RbNa2Au3Bi2 (R-3m)
functional: r2SCAN+rVV10
formation energy: -0.36 eV per atom

CsAuO2 (Cmcm)
functional: HSE06
formation energy: -0.73 eV per atom

orthorhombic Ir4ScCaB4 (F222)
functional: r2SCAN
formation energy: -0.73 eV per atom

trigonal WTlCsO4 (P3m1)
functional: HSEsol
formation energy: -1.90 eV per atom

ScNiAl (P-62m)
functional: r2SCAN
formation energy: -0.64 eV per atom

orthorhombic CuBi2AgSe4 (Imma)
functional: r2SCAN
formation energy: -0.25 eV per atom

cubic InMnNi2 (Fm-3m)
functional: PBE
formation energy: -0.07 eV per atom
expt.: formation enthalpy = -97.99 kJ/mol (298 K, direct reaction calorimetry)

orthorhombic Sr2C7O3F2 (Amm2)
functional: r2SCAN+rVV10
formation energy: -1.71 eV per atom

triclinic W4Si8N16Se3 (P1)
functional: r2SCAN+rVV10
formation energy: -1.03 eV per atom

rhombohedral MgY5 (R32)
functional: r2SCAN
formation energy: 0.03 eV per atom

tetragonal KH2I2 (P-4m2)
functional: r2SCAN
formation energy: -0.66 eV per atom

tetragonal Bi2TmO4Br (P4/mmm)
functional: r2SCAN+rVV10
formation energy: -2.25 eV per atom